Computed values

| crystal | space group | system | theory | remark | result | expt. |
|---|---|---|---|---|---|---|
| cubic AsB | F-43m | - | RPBE | - | mean atomic volume 14.2 Å³ per atom | volume = 13.63 Å³/atom (diffraction) |
| Ni2O4Si spinel | - | - | r²SCAN | - | mean atomic volume 9.3 Å³ per atom | volume = 9.30 Å³/atom (293 K, diffraction) |
| FeGe3K2Se8 | P21 | - | GGA-PBEsol | - | mean atomic volume 27.8 Å³ per atom | volume = 28.22 Å³/atom (153 K, diffraction) |
| B4CaO7 | P21/c | - | PET-MAD (a learned potential that was trained on r2SCAN), at its own relaxed structure and not DFT's | - | mean atomic volume 9.9 Å³ per atom | - |
| B2 CdTm | - | - | revPBE+D3 | - | ΔHf -0.32 eV per atom | - |
| EuCd2P2 | P-3m1 | - | GGA-PBE | - | ΔHf -0.63 eV per atom | - |
| L12-ordered CoPt3 | - | - | RPBE | - | lattice parameter along the a axis 3.912 Å | a = 3.831 Å (ordered Cu3Au type) |
| EuLiPSe4 | Ama2 | - | r2SCAN+D4 | - | lattice parameter along the a axis 9.766 Å; b-axis lattice constant 9.860 Å; c-axis length 7.371 Å | a = 10.559, b = 10.415, c = 6.492 Å (crystal structure refinement, on the paper's own axes) |
| Ba2GdInSe5 | Cmc21 | - | r²SCAN | - | ΔHf -1.92 eV per atom | - |
| Li2PbGeS4 | I-42m | - | BLYP | - | ΔHf -0.88 eV per atom | - |
| AuCl3 | P21/c | - | GGA-PBEsol | - | lattice parameter along the a axis 6.509 Å; b-axis lattice constant 11.134 Å; c-axis length 6.780 Å; unit cell parameter beta 115.97 ° | a = 6.57, b = 11.04, c = 6.44 Å (X-ray cell quoted from Acta Cryst. 11, on the paper's own axes) |
| hedenbergite (CaFeO6Si2) | - | - | revPBE | of the electrons alone, at long wavelengths | refractive index (RI) 1.95; Δn 0.208 | refractive index = 1.71 (hedenbergite, at 589 nm, single value), size of the birefringence = 0.027 (hedenbergite, at 589 nm) |
| AlRe2 | I4/mmm | - | B3LYP | - | lattice parameter along the a axis 3.019 Å; c-axis length 9.572 Å | a = 2.98, c = 9.58 Å (powder) |
| EuTiO3 | Pm-3m | - | HSEsol | - | high-frequency dielectric constant ε∞ 7.49 | electronic permittivity = 5.88 (perovskite, ceramic, 300 K, infrared reflectivity above phonon frequencies) |
| orthorhombic Br3CsPb | - | structure relaxed with r2SCAN+rVV10 | r2SCAN0 | - | computed Eg 3.53 eV | - |
| Cs2TeI6 | Fm-3m | - | B3LYP | - | lattice parameter along the a axis 12.393 Å | a = 11.691 Å (single crystal, 293 K, single-crystal X-ray diffraction) |
| Sr(N3)2 | Fddd | - | revPBE+D3 | - | ΔHf -0.18 eV per atom | formation enthalpy = 7.2 kJ/mol (298 K) |
| AsKSe2 | Cc | - | rVV10 | - | ΔHf -0.61 eV per atom | - |
| USi3 | Pm-3m | - | optB86b-vdW | - | ΔHf -0.36 eV per atom | formation enthalpy = -128.9 kJ/mol (tellurium reaction calorimetry) |
| cotunnite-type SnCl2 | Pnma | - | BLYP | it relaxed far from the starting structure | mean atomic volume 53.3 Å³ per atom | volume = 26.49 Å³/atom (diffraction) |
| NiSc | Pm-3m | - | GGA-PBE | - | mean atomic volume 15.9 Å³ per atom | volume = 15.94 Å³/atom (diffraction) |
| K2CuGa3Se6 | C2/c | - | revPBE | - | ΔHf -0.78 eV per atom | - |
| pyrite-type MnS2 | - | - | r2SCAN+rVV10 | - | Mn spin moment 4.25 μ_B | ordered moment = 5 μB (pyrite, for Mn) |
| dolomite C2CaMgO6 | R-3 | - | vdW-DF2 | - | lattice parameter along the a axis 4.886 Å; c-axis length 16.220 Å | a = 4.806, c = 16.006 Å (dolomite) |